First-principles data

We ran PET-OMat-S (machine-learned potential) on FePt2Pd in P4/mmm (remark: not the ground state) and found that its compression modulus is 183 GPa. We ran DFT (PBEsol) on an ultrathin sheet of HfTaSe₂Te₂ (εxx = +4%, other strain components zero, x ∥ shortest lattice vector) and found that its electronic density of states near the Fermi level (within about 0.2 eV) is 0.476 states/eV per atom, its strain energy per atom is 12.50 meV/atom and its uniaxial stress (tension positive) is 2.483 N/m. When SnO2 (P42/mnm) is measured, the formation enthalpy is -138.8 kcal/mol (rutile). We ran MACE-MPA-0 (machine-learned potential) on rutile SnO2 in P42/mnm (started as Imma) and found that its E_form is -1.8 eV per atom. When L12 AuAg₃ is calculated with PW91, the cell volume per atom is 18 Å3/atom. When TaNb3S7Te in Cm is calculated with r2SCAN+D3(BJ), the cell volume per atom is 20 Å3/atom. Experiment gives RuP2 (Pnnm) at ambient pressure a volume of 14.42 Å³/atom (diffraction). We ran DFT (PBE) on marcasite ruthenium diphosphide (P = 4 GPa) and found that its cell volume per atom is 14 Å3/atom. We ran SevenNet-l3i5 (machine-learned potential) on Sc₄GeAlC₂ in P6̄m2 and found that its cell volume per atom is 17 Å3/atom. When CdZnTe₂ in P4̄m2 (-0.8% [001] uniaxial strain) is calculated with HSE06@PBE, the calculated smallest valence-to-conduction band gap at the same k-point is 1.474 eV. We ran GFN1-xTB (tight binding) on Ga₅AlP₅As in Cm (+0.5% isotropic strain within the (001) plane) and found that its cell volume per atom is 24 Å3/atom. We ran r2SCAN+D3(BJ) on WMo2VS8 in Imm2 (+0.75% shear strain between [001] and [010]) and found that its electronic density of states near the Fermi level (within about 0.4 eV) is 0.216 states/eV per atom, its strain energy per atom is 0.047 meV/atom and its shear stress τ is 0.114 GPa. When an ultrathin sheet of In₂GaSe₃ (uniaxial strain of +0.5% parallel to the shortest primitive vector) is calculated with DFT (PBEsol), the strain energy per atom is 0.123 meV/atom and the uniaxial stress (tension positive) is 0.276 N/m. When WNb₃S₇Se in P3m1 is calculated with PBE+D3(BJ), the cell volume per atom is 19 Å3/atom.